DFT results

compound, symmetry, system, measured, method, remark, result
Ga5N2P2As, #160, -, -, HSE, -, V/N 17 Å³ per atom
Mg2Y2Cu2As3P, Cm, -, -, PET-MAD-S 1.6 (machine-learned potential), -, formation energy per atom -1.0 eV per atom
Ga2AlN2Sb, #8, -, -, PET-OMat-S (machine-learned potential), -, V/N 16 Å³ per atom
NbTaMo4, Cmm2, -, -, r²SCAN, -, λep 0.295; electron MFP at 300 K 15.16 nm
cesium lead thallium chloride (CsPbTlCl6), #149, -, -, PET-MAD-S 1.6+D3(BJ) (machine-learned potential), -, V/N 37 Å³ per atom
CaAg, Cmcm, -, "a = 4.052, b = 11.447, c = 4.644 Å (single crystal, single-crystal X-ray diffraction, on the paper's own axes)", r²SCAN, "doubtful: the k-mesh, or the interpolation on it, may be too coarse", a 4.108 Å; b 11.30 Å; c-axis lattice parameter 4.614 Å
In6AlP7, I-4m2, -, -, SOGGA11, -, calculated smallest direct gap 0.773 eV
calcium copper arsenide (CaCu4As2), #166, -, -, HSE, -, formation energy per atom -0.5 eV per atom
InBiTe2, C2/m, -, -, r²SCAN, -, formation energy per atom -0.2 eV per atom
Nb2SnS2Se4, #156, -, -, HSE06+D3(BJ), -, mean density of states in a window of roughly ±0.2 eV centred on EF 0.392 states/eV per atom
Sr3S2Se, #164, -, -, GLLB-SC, -, calculated bandgap 4.7 eV
LiC2O2, #12, "+2% biaxial strain in (010), no Poisson relaxation", -, HISS, -, calculated bandgap 4.2 eV
MnTe, Cmc21, "+2.4% uniaxial strain along [100], other dimensions held", -, LMBJ, -, magnetic moment 0.0 μB/atom
calcium magnesium titanium oxide (CaMgTi2O6), #146, -, -, SOGGA, doubtful, directionally averaged hole effective mass (harmonic mean) 1.939 m_e
Al2Se3, R-3c, on the lattice of Cr2Se3, -, PET-OMat-S (machine-learned potential), -, lowest zone-center optical phonon frequency (negative if imaginary) 105.5 cm⁻¹
SnSi3Ge2N8, #6, -, -, HSE, -, formation energy per atom -0.5 eV per atom
barium lanthanum ruthenium oxide (Ba2LaRuO6), #148, -, "Ba2LaRuO6 (P-1): ordered moment = 1.96 μB (powder, for Ru, neutron diffraction)", r²SCAN+SOC, not the ground state, maximum spin magnetic moment on a single atom 2.085 μB; maximum absolute local orbital moment 0.024 μB
In4GaAsBi4, #44, at the lattice parameters of In4GaAsSb4, -, r²SCAN+D3(BJ), -, mean density of states in a window of roughly ±0.2 eV centred on EF 0.035 states/eV per atom
zirconium vanadium nitride (Zr2VN3), #12, -, -, HSE, -, V/N 11 Å³ per atom
strontium gold antimonide (Sr2AuSb), #225, -, -, vdW-DF3-opt2, -, calculated bandgap 0.6 eV
aluminum scandium nitride (AlScN2), #12, -, -, GGA-PBEsol, -, V/N 10 Å³ per atom
cesium potassium copper fluoride (Cs2KCuF6), #225, "-2.4% biaxial strain in (111), no Poisson relaxation", -, r²SCAN, -, magnetic moment 0.2 μB/atom
CdTiO3, Pnma, -, CdTiO3 (Pna21): volume = 11.03 Å³/atom (diffraction), r²SCAN, -, V/N 11 Å³ per atom
magnesium zinc cadmium telluride (Mg2ZnCdTe4), #6, -1.2% (001) biaxial strain, -, SevenNet-l3i5 (machine-learned potential), -, V/N 33 Å³ per atom